Formula & Space group & System & Functional & Result & measured \\
\hline
Na2CrO4 (sodium chromium oxide) & No. 148 & - & r2SCAN & volume 14.9 Å³ per atom & Na2CrO4 (Cmcm): volume 13.84 Å³/atom (diffraction) \\
BaLa2O4 (barium lanthanum oxide) & No. 227 & - & r2SCAN & electronic permittivity 3.71; lowest optical vibration at Γ 69 cm⁻¹; highest vibration at Γ, with the longitudinal shift 492 cm⁻¹ & - \\
Yb3InP & P4/mmm & - & r2SCAN & formation energy -0.91 eV per atom & - \\
Li2PbSn & I4/mmm & - & r2SCAN & formation energy -0.30 eV per atom & - \\
SrLaOs2N4 (strontium lanthanum osmium nitride) & No. 123 & - & a learned potential, harmonic, on a structure that the potential relaxed and DFT didn't & lowest optical phonon at Γ (negative if imaginary) by a learned potential 97 cm⁻¹; highest phonon at Γ without the LO shift by a learned potential 735 cm⁻¹; lowest phonon among the waves that double the cell (negative if imaginary) by a learned potential 52 cm⁻¹; most imaginary phonon (negative, or 0 if there is none) by a learned potential 0 cm⁻¹; top of the phonon spectrum by a learned potential 898 cm⁻¹; mean phonon frequency by a learned potential 339 cm⁻¹ & - \\
Li3NdSb2 (lithium neodymium antimonide) & No. 164 & - & r2SCAN & density 5.05 g/cm³; energy above competing phases -21 meV/atom; states at Fermi level 0.01 per eV per atom & - \\
LiK5O2S & No. 123 & - & a model fitted to full electron-phonon transport (PBEsol, on bands fitted to HSE06's, with spin-orbit coupling) & best power factor with holes, as a mean over directions, by a model fitted to full matrix elements 2.9 μW/(cm K²) & - \\
Y3ThIrBr5 (yttrium thorium iridium bromide) & No. 8 & - & r²SCAN+rVV10 & density 5.91 g/cm³; energy above competing phases 39 meV/atom; cohesive energy 5.10 eV/atom; states at Fermi level 0.53 per eV per atom & - \\
alpha-MgH2 & No. 136 & - & r2SCAN & lattice thermal conductivity in its best direction at 300 K by the Boltzmann equation in r2SCAN 47.70 W/(m K); free path beyond which half of the heat is carried at 300 K by the Boltzmann equation in r2SCAN 40.0 nm; mean lattice thermal conductivity with one isotope of each element at 300 K by the Boltzmann equation in r2SCAN 44.15 W/(m K); share of the heat-carrying phonons' scattering that is by four-phonon collisions at 300 K by the Boltzmann equation in r2SCAN 5 %; lattice thermal conductivity along a at 300 K by the Boltzmann equation in r2SCAN 32.61 W/(m K); lattice thermal conductivity along b at 300 K by the Boltzmann equation in r2SCAN 32.61 W/(m K) & - \\
NaBaIrH6 (sodium barium iridium hydride) & No. 216 & - & PBEsol & rise of pressure for each kelvin at fixed volume and 300 K by PBEsol 2.60 MPa/K & - \\
Mn2SbBr & No. 166 & - & r²SCAN+rVV10, averaged at 300 K & mean hole mass 0.86 mₑ & - \\
kesterite ZnCu2SiTe4 & - & - & r2SCAN & volume 26.6 Å³ per atom & - \\
SrLaPt2Sb2 (strontium lanthanum platinum antimonide) & No. 194 & - & r2SCAN & resistivity at 300 K 37.9 μΩ cm & - \\
UBa2O2I2F4 & No. 139 & - & HSE06 & calculated band gap 3.07 eV & - \\
TaHS2 & No. 194 & - & HSE06 & calculated least direct gap 2.82 eV & - \\
CaMgOsH6 (calcium magnesium osmium hydride) & No. 216 & element: H & a learned potential, harmonic, on a structure that the potential relaxed and DFT didn't & lowest optical phonon at Γ (negative if imaginary) by a learned potential 150 cm⁻¹; highest phonon at Γ without the LO shift by a learned potential 2048 cm⁻¹; lowest phonon among the waves that double the cell (negative if imaginary) by a learned potential 80 cm⁻¹; most imaginary phonon (negative, or 0 if there is none) by a learned potential 0 cm⁻¹; top of the phonon spectrum by a learned potential 2054 cm⁻¹; mean phonon frequency by a learned potential 813 cm⁻¹ & - \\
In2TeSe2 & No. 156 & - & r2SCAN & hole mass in the heaviest direction 1.29 mₑ; density-of-states mass of the holes 6.71 mₑ; holes' distance to the next band at their edge 0.47 eV; holes' least distance to the next band, among the states near their edge 0.00 eV; mean hole mass within the layers 1.29 mₑ & - \\
LiZr2Pb intermetallic & No. 225 & - & r2SCAN & formation energy -0.06 eV per atom & - \\
Ba3AsBr3 & No. 221 & - & DD-RSH-CAM with spin-orbit coupling & calculated band gap 2.10 eV & - \\
CaGaAlAs2 (calcium gallium aluminum arsenide) & No. 186 & - & r²SCAN+rVV10 & volume 22.8 Å³ per atom & - \\
paraelectric SbSI & - & - & r²SCAN+rVV10 & density-of-states mass of the electrons 1.29 mₑ; electron mass in the lightest direction 0.22 mₑ; electron mass in the heaviest direction 2.29 mₑ; electrons' distance to the next band at their edge 0.05 eV; density-of-states mass of the holes 4.87 mₑ; hole mass in the lightest direction 0.62 mₑ & - \\
HfZrS (hafnium zirconium sulfide) & No. 164 & - & r2SCAN & formation energy -1.20 eV per atom & - \\
K2Nb2WO9 (potassium niobium tungsten oxide) & No. 156 & - & r2SCAN & density 5.26 g/cm³; energy above competing phases 30 meV/atom; cohesive energy 6.07 eV/atom & - \\
Sm3BO3S3 & No. 2 & - & r2SCAN & density 5.77 g/cm³; energy above competing phases -9 meV/atom & - \\